At the r2SCAN+SOC level, TaRh2 (#63) shows a near-Fermi-level density of states (DOS, window half-width ≈ 0.2 eV) of 0.623 states/eV per atom. According to r2SCAN+SOC, La5YAu4Li2 (#107) has a near-Fermi-level density of states (DOS, window half-width ≈ 0.4 eV) of 0.897 states/eV per atom. According to PET-MAD-S 1.6 (machine-learned potential), Ca2HfZrSbP3 (#6) (at 2 GPa) has a volume of 22 A^3/atom. At the r2SCAN+D3(BJ)-ATM level, AgIrS2 (#160) shows a theoretical smallest valence-to-conduction band gap at the same k-point of 0.677 eV. At the r2SCAN+rVV10 level, Ni2Te (#63) shows a cell parameter a of 3.600 Å, a b of 15.81 Å, a c of 3.639 Å, a ρ of 7.856 g/cc, a mean distance to the closest neighbouring atom of 2.459 Å and a minimum distance from Te to its nearest neighbors of 2.457 Å. At the DD-RSH-CAM level, In2GeBr2I2 (#12) (on the lattice of In2SnBr2I2) shows a theoretical smallest valence-to-conduction band gap at the same k-point of 1.996 eV. According to r2SCAN, Ti7Ge (#200) (on the lattice of V7Ge) (remark: without LO-TO splitting) has a highest Γ-point phonon frequency of 325 cm-1. At the LDA level, ScAl3N4 (#156) shows a theoretical smallest valence-to-conduction band gap at the same k-point of 2.889 eV. At the optB88-vdW level, WGe2 (#139) (+1.5% uniaxial strain along [100]) shows a near-Fermi-level density of states (DOS, window half-width ≈ 0.2 eV) of 0.312 states/eV per atom, an average Fermi velocity of 4.398 10⁵ m/s, a strain energy Es of 2.722 meV per atom and a uniaxial stress σ (positive in tension) of 3.711 GPa. According to EV93, Sr2BiSbO6 (#148) has an average high-frequency dielectric constant of 4.708, a mean long-wavelength refractive index of 2.170 and a double refraction (ne − no) of -0.089. According to PBEsol, Be2SnSiP4 (#82) (+1% biaxial strain in the (001) plane) has a strain energy Es of 1.713 meV per atom and an average in-plane stress (σxx + σyy)/2 (tensile > 0) of 1.510 GPa. According to PBEsol, Co3Ga2Ge (Cmmm) has a near-Fermi-level density of states (DOS, window half-width ≈ 0.2 eV) of 0.486 states/eV per atom, a near-EF spin polarization of 37.29 %, a G_VRH of 71.19 GPa, a polycrystalline Young's modulus (Hill) of 190.1 GPa, a largest atomic spin magnetic moment of 0.536 μB and a νH of 0.335. At the GLLB-SC level, Rb2PtBr6 (#225) (on the lattice of Rb2PtCl6) shows a theoretical smallest valence-to-conduction band gap at the same k-point of 1.956 eV. At the PBEsol level, Hf2SSe3 (#2) shows a theoretical smallest valence-to-conduction band gap at the same k-point of 0.377 eV. In the lab, Hf2SSe3 (alloy, P-3m1) shows a band gap of 1.35 eV (300 K, optical absorption edge). At the AM05 level, LaAuZn2Ga (#22) shows a volume of 19 A^3/atom. According to PBEsol+D3, PH2F3 (#63) (at 2 GPa) (remark: without LO-TO splitting) has a highest Γ-point phonon frequency of 2579 cm-1.